Simulation summary

[GGA-PBEsol] AlB2-type zirconium boride, under an applied pressure of 10 GPa: atomic volume = 9.7 Å³ per atom; vs experiment: ZrB2 (P6/mmm) at ambient pressure: volume 10.18 Å³/atom (diffraction)
[GGA-PBEsol] HfNbN2 [P-6m2]: single-crystal elastic constant C13 = 116.7 GPa, single-crystal elastic constant C33 = 747.2 GPa, single-crystal elastic constant C44 = 151.7 GPa, intraband plasma frequency ω_p (isotropic average) = 3.785 eV, in-plane Drude plasma frequency = 4.275 eV, intraband plasma energy for polarisation parallel to the c axis = 2.533 eV
[GLLB-SC] wurtzite aluminium nitride [P6_3mc], (0001)-plane biaxial strain: +1%: directionally averaged hole effective mass (harmonic mean) = 0.720 m₀
[DFT-LDA] L12 Pt3Sn [Pm-3m], (001)-plane biaxial strain: +2%: calculated band gap E_g = 0.00 eV
[LDA (VWN)] rhombohedral elemental antimony, uniaxial strain ∥ [1-100]: +1% (remark: doubtful): DOS near E_F (about ±0.2 eV) = 0.077 states/eV per atom
[r²SCAN] WMo3 [P4/mmm]: atomic volume = 15.7 Å³ per atom
[r²SCAN] MoSi2C3 [P3m1]: atomic volume = 11.2 Å³ per atom
[rev-vdW-DF2] tetragonal calcium dicarbide: enthalpy of formation = -0.11 eV per atom; vs experiment: formation enthalpy -59.8 kJ/mol (C11, 298 K)